DFT results

formula, symmetry, case, experiment, theory, remark, result
PdSb2 (palladium diantimonide), Pnnm, uniaxially strained by -1.2% along [010], "unstrained PdSb2 (Pa-3): band gap 0 eV (a metal, no gap)", optB86b-vdW, -, computed energy gap 0.0 eV
B2 NiMn, -, uniaxially strained by +1.5% along [111], -, PBEsol+DMFT, -, largest lasting magnetic moment of any d shell in the paramagnetic regime 3.658 μ_B; largest instantaneous d-shell magnetic moment 3.786 μ_B
Ba4NiZn, P4/mmm, -, -, PET-OMat-S (machine-learned potential), without LO-TO splitting, highest Γ-point phonon frequency 103 cm-1
CaAg2S2, P-3m1, -, -, PET-MAD-S 1.6 (machine-learned potential), -, shear modulus (VRH average) 21.69 GPa; VRH Young's modulus 58.20 GPa; elastic stiffness coefficient c11 93.55 GPa; elastic stiffness coefficient c12 50.62 GPa; elastic stiffness coefficient c13 45.31 GPa; elastic stiffness coefficient c33 84.33 GPa
Ni4AlGe3, Im-3m, -, -, HSE06, -, minimum optical phonon frequency ω_min at the Γ point (imaginary modes negative) 60.94 cm-1
SiGe, P63mc, -, "Si0.5Ge0.5 (diamond-type random alloy, Fd-3m): highest zone-centre phonon 490 cm⁻¹ (film, 300 K, Raman scattering)", r²SCAN, without LO-TO splitting, highest Γ-point phonon frequency 415 cm-1
CaMg2NBi, P4/mmm, -, -, PET-OMAD-S (machine-learned potential), -, V/N 19 A^3/atom
Li2BeGeSe4, I-4, -, -, r²SCAN, -, effective mass of electrons 0.71 m0